Calculated properties

formula	symmetry	case	measured	method	remark	result
K4InBr5	I4/m	-	-	DFT-r2SCAN	-	formation enthalpy -1.82 eV atom⁻¹
MnCoPt2Ni2	P2/m	(001) surface, 19.0 Å film	-	HISS	-	magnetic moment per atom 1.50 μB per atom
CdZn5Te6	#156	neutral native Zn interstitial, 36-atom cell, μ_i = μ_i(pure element)	-	PET-OMat-S (machine-learned potential)	-	formation energy E_f 1.64 eV
MgY2ScC	#123	Hf substituting for Sc, substitution level 1/6	-	DFT-PBEsol	-	density of electronic states g(E) within roughly 0.4 eV on either side of the Fermi level 0.864 states/eV per atom
HfIrAl5	#123	-	-	HISS	-	density of electronic states g(E) within roughly 0.4 eV on either side of the Fermi level 0.244 states/eV per atom
Zn3Cd3SeSTe4	Cm	-	-	DFT-PBEsol	-	reciprocal of the direction-averaged inverse hole effective mass 0.163 m₀
Rb2Se2O7	#15	P substituting for O (site 1 of 4), substitution level 1/28	-	DFT-r2SCAN	-	net spin magnetic moment per cell 1 Bohr magnetons; highest spin magnetic moment among all atomic sites 0.519 Bohr magnetons
Pb7S4Se3	#1	neutral Se-on-Pb antisite defect (site 3 of 7), supercell size: 28 atoms	-	DFT-PBEsol	-	maximum host-atom displacement 0.539 Å
MgZn2O3	#6	-	MgZn2O3 (alloy, P63mc): band gap 3.99 eV (film, optical transmission)	DD-PBE0	-	theoretical max. energy gap near E_F 4.012 eV; theoretical energy gap between occupied and unoccupied states 4.012 eV
9R perovskite BaSiO3	-	-	-	DFT-PBEsol	-	volume 11.8 Å³/atom
HfZr2S4Se2	#164	neutral missing Se atom, 63-atom cell, μ_i = μ_i(pure element)	-	DFT (LDA)	doubtful: it includes the strain energy of another functional's geometry	formation energy E_f 2.66 eV
Ta2VFe	P4/mmm	-	-	PET-OMat-S (machine-learned potential)	-	softest optical mode frequency at q = 0 (negative if unstable) 97.27 cm-1
In2GaAs2Sb	Pmm2	Si substituting for Ga (next to 4 As), 1 in 4	-	DFT (LDA)	doubtful	substitutional energy 1.08 eV
MnGa4Al	#140	-	-	MS1	-	density of electronic states g(E) within roughly 0.4 eV on either side of the Fermi level 0.486 states/eV per atom; electron spin polarization in an energy window around E_F -11.69 %; highest spin magnetic moment among all atomic sites 1.776 Bohr magnetons
BeGePAs	I212121	-	-	DFT-HSE06	-	theoretical max. energy gap near E_F 1.394 eV; theoretical energy gap between occupied and unoccupied states 1.394 eV
MgBePo2	#115	-	-	revTPSS	doubtful: the cell and its end members may not have kept one structure	enthalpy of mixing ΔH_mix from the F-43m end members BePo and MgPo 56.43 meV atom⁻¹